Simulation summary

DFT (PBEsol) predicts that CoGe₂ (cobalt digermanide) (space group Cmce) (ε = +1% along [010], all other strain components zero) has a D(E) averaged from about 0.4 eV below to about 0.4 eV above EF of 0.417 states/eV per atom, an E(ε) − E(0) of 1.019 meV/atom and a uniaxial stress (tension positive) of 2.530 GPa.

DFT-LDA gives Pt₂Al₃ (space group P3̄m1) a D(E) averaged from about 0.2 eV below to about 0.2 eV above EF of 0.170 states/eV per atom.

PBE+D3(BJ) gives ZnSnO₂ (space group P4/nmm) a V/N of 15 A^3/atom.

hybrid DFT (HSE06) gives Ba₂YGaS₅ (space group Cmc2₁) ((010) plane strained biaxially by -1.5%) a calculated Eg (direct) of 2.828 eV.

SCAN gives 3C-SiC (space group F-43m) a calculated bandgap energy of 1.7 eV. When SiC (F-43m) is measured, the band gap is 2.3 eV (3C, indirect).

PET-OMat-S+D3(BJ) (machine-learned potential) predicts that Al₂PCl₂Br (space group P2/m) has an E_f of -1.2 eV/atom.

DFT (PBEsol) gives Co₂CuAl₃ (space group C2/m) ((001) plane strained biaxially by -2.4%) a net magnetization of 0.2 μ_B/atom.

MACE-MPA-0 (machine-learned potential) predicts that PbGe₂SeTe₂ (space group P3m1) has a V/N of 29 A^3/atom.

HSEsol predicts that PbCaTi2O6 (space group P4/mmm) (at 4.5 GPa) has a calculated Eg (direct) of 3.412 eV.

MS2 gives a 2D slab of Bi₃SbTe₆ a calculated Eg (direct) of 1.295 eV.

DFT (PBEsol) gives ScH₂Cl (space group P6/mmm) a D(E) averaged from about 0.2 eV below to about 0.2 eV above EF of 0.091 states/eV per atom, an arithmetic mean of the Voigt and Reuss shear moduli of 34.07 GPa, an E_Hill of 88.61 GPa, an elastic stiffness c11 of 144.1 GPa, an elastic stiffness c12 of 45.00 GPa and an elastic stiffness c13 of 1.84 GPa.

DFT (r2SCAN) gives AuSbS₂ (space group R3m) (remark: doubtful: it includes the strain energy of another functional's geometry) an E_f of 0.0 eV/atom.

DFT (PBE) gives a sheet of InSe (+0.5% biaxial strain in its plane) a calculated bandgap energy of 1.4 eV.

DFT (PBEsol) gives AlVS4 (space group I-4) a lowest optical phonon frequency at Γ (imaginary shown as negative) of 88.52 cm-1.

MACE-MPA-0 (machine-learned potential) gives B2 AuZn (shear strain of +4.5% between the [001] and [110] directions) a lowest optical phonon frequency at Γ (imaginary shown as negative) of 107.7 cm-1.

DFT (PBE) predicts that Sr₂PbO₄ (strontium orthoplumbate) (space group I4/mmm) (at a pressure of 4 GPa) has an a-axis lattice constant of 4.239 Å, a c lattice constant of 12.60 Å, a density ρ of 6.548 g/cc, an average nearest-neighbor distance of 2.189 Å and a ⟨dNN⟩ (Pb site, 6-fold coordination) of 2.130 Å.

DFT (PBEsol) predicts that Ge3Si3N8 (space group P3) (+1% biaxial strain in the (11-20) plane) (remark: doubtful) has an E(ε) − E(0) of 2.450 meV/atom.

HSE06@PBE gives GaAl₂BN₄ (space group P3m1) (at a pressure of 3 GPa) a calculated Eg (direct) of 4.956 eV.

EAM (force field) predicts that hexagonal close-packed tantalum metal (remark: doubtful: it relaxed to a cell whose proportions differ from the given one's by over 8%) has a V/N of 18 A^3/atom. Measurements on Ta (P-421m) find a volume of 18.44 Å³/atom (295 K, diffraction).

PBE+D3(BJ) predicts that GeSi₂C₂Sn (space group P3m1) (+3.6% biaxial strain parallel to (0001), zero out-of-plane strain) has a D(E) averaged from about 0.2 eV below to about 0.2 eV above EF of 0.101 states/eV per atom.

DFT (PBEsol) gives In3GaTe3Se (space group Immm) an E_f of -0.3 eV/atom.

DFT-LDA predicts that C (space group Fd-3m) (+2% biaxial strain in the (001) plane) has an E(ε) − E(0) of 15.38 meV/atom and an average in-plane stress (σxx + σyy)/2 (tensile > 0) of 21.61 GPa.

DFT (r2SCAN) predicts that HgGa₂S₄ (mercury thiogallate) (space group Ama2) ((001) plane strained biaxially by +1.2%) has an a-axis lattice constant of 7.863 Å, a unit-cell parameter b of 7.901 Å, a c lattice constant of 10.47 Å, a density ρ of 4.784 g/cc, an average nearest-neighbor distance of 2.310 Å and a min. S–1NN distance of 2.221 Å. In the lab, unstrained HgGa2S4 (defect chalcopyrite, I-4) shows a density of 5 g/cm³.

r²SCAN+D3(BJ) predicts that spinel CdAl2O4 (space group Fd-3m) has a hole effective mass (harmonic mean over directions) of 0.786 m0.